First-principles data

Compound; Symmetry; System; Theory; Remark; Result; lab value
CaBiS2Cl; C2/m; (100) surface, 6.6 Å film; r2SCAN; -; theoretical Eg^dir 1.612 eV; -
MoVS3Se; P3m1; -; SCAN+rVV10; -; "D(E) averaged from about 0.4 eV below to about 0.4 eV above EF 0.165 states/eV per atom; spin polarisation of the electronic states near the Fermi level -29.86 %; highest spin magnetic moment among all atomic sites 1.076 μ_B"; -
orthorhombic KIO2F2; Pca21, orthorhombic; -; r2SCAN+D4; -; cell volume per atom 17.1 Å3/atom; volume 17.53 Å³/atom (diffraction)
monoclinic Hf2Zr3Se10; C2/m, monoclinic; two-dimensional structure, 1L; rVV10; -; theoretical Eg^dir 0.535 eV; -
monoclinic Fe2TiO5; C2/c, monoclinic; Zr incorporated on the Ti sublattice, substituted fraction x = 1/4; TM; doubtful: it includes the strain energy of another functional's geometry; substitution energy -0.66 eV; -
CoPdNi6; Cmmm; Cu substituting for Ni (site 3 of 3), 1 in 24; r2SCAN; -; "D(E) averaged from about 0.4 eV below to about 0.4 eV above EF 1.026 states/eV per atom; spin polarisation of the electronic states near the Fermi level -72.44 %; total spin moment per cell 25.9 μ_B; highest spin magnetic moment among all atomic sites 2.011 μ_B"; -
Hf2RuZn; P4/mmm; (110) surface, 6.8 Å film; PBEsol; doubtful; D(E) averaged from about 0.2 eV below to about 0.2 eV above EF 0.720 states/eV per atom; -
tetragonal Cs2ReFBr5; I4mm, tetragonal; -; r2SCAN; not the ground state; "lattice constant a 7.590 Å; unit-cell edge length c 10.77 Å"; -
Pd9AgBi2; P4/mmm; Co substituting for Pd (site 2 of 4), 1 in 18; r2SCAN; -; "lattice constant a 4.043 Å; unit-cell edge length c 12.16 Å; average of the 12 shortest interatomic distances from the doping site 2.874 Å; per-atom volume change ΔV/V0 -0.310 %"; -
Mn2RuC6N6; P-31m; neutral Ru-on-Mn antisite, 30-atom cell; r2SCAN+rVV10; -; "total spin moment per cell 5 μ_B; highest spin magnetic moment among all atomic sites 4.534 μ_B"; -
orthorhombic Mo2S3Se; Pmc21, orthorhombic; neutral S vacancy (site 2 of 3), 24-atom supercell, elemental reference states; LDA; -; E_form 3.48 eV; -
wurtzite GaP; P63mc, hexagonal; -; PBEsol; -; "theoretical widest band gap in the vicinity of the Fermi level 1.300 eV; theoretical E_LUMO − E_HOMO 1.300 eV"; GaP (P63mc): band gap 2.19 eV (nanostructure, film, 10 K, photoluminescence excitation)
monoclinic In5Al3PSb7; Pm, monoclinic; Bi incorporated on the Sb sublattice (site 4 of 7), substituted fraction x = 1/14; PBEsol; -; substitution energy 0.41 eV; -
Ba3Ti2SnO9; Cmm2; neutral Ti vacancy, 30-atom cell, from the pure elements; r2SCAN; -; E_form 15.79 eV; -
orthorhombic Sr3Mg2Au3Sn (010); Amm2, orthorhombic; 13.5 Å slab; N12; doubtful: it includes the strain energy of another functional's geometry; surface energy σ 0.82 J/m²; -
tetragonal Ag3Sn; I4/mmm, tetragonal; neutral Ag vacancy (site 2 of 2), 32-atom cell, Ag-rich growth conditions; PBEsol; doubtful; E_form 0.35 eV; -
tetragonal Au5AgGa; P4/mmm, tetragonal; Al incorporated on the Ga sublattice, substituted fraction x = 1/4; PBEsol; -; D(E) averaged from about 0.4 eV below to about 0.4 eV above EF 0.302 states/eV per atom; -
monoclinic Ba5As2; C2/c, monoclinic; -; MS1; doubtful: it includes the strain energy of another functional's geometry; ΔHf -0.80 eV atom⁻¹; -
tetragonal CrCo3; P4/mmm, tetragonal; -; r2SCAN; -; "D(E) averaged from about 0.4 eV below to about 0.4 eV above EF 0.908 states/eV per atom; spin polarisation of the electronic states near the Fermi level -24.96 %; highest spin magnetic moment among all atomic sites 1.931 μ_B"; -
tetragonal TaCu (101); P4/nmm, tetragonal; 10.4 Å slab; AM05; -; D(E) averaged from about 0.2 eV below to about 0.2 eV above EF 0.795 states/eV per atom; -
monoclinic K3Mg2ZnAs3O12; C2, monoclinic; -; PBEsol+D3(BJ); doubtful: it includes the strain energy of another functional's geometry; mixing energy relative to KMgAsO4 and KZnAsO4 in the I-4 structure -0.657 meV/atom; -
tetragonal NbPt6Sn; P4/mmm, tetragonal; neutral Pt-on-Nb antisite defect, 32-atom supercell; MS-B86bl; -; D(E) averaged from about 0.4 eV below to about 0.4 eV above EF 0.550 states/eV per atom; -
orthorhombic Mg2PtPd3; Cmmm, orthorhombic; -; SCAN+rVV10; -; D(E) averaged from about 0.4 eV below to about 0.4 eV above EF 0.489 states/eV per atom; -
monoclinic NiN2S2; C2/m, monoclinic; P incorporated on the S sublattice, 12.5% P substitution; r2SCAN+D3(BJ); doubtful; "unit-cell edge length c 9.330 Å; per-atom volume change ΔV/V0 0.567 %"; -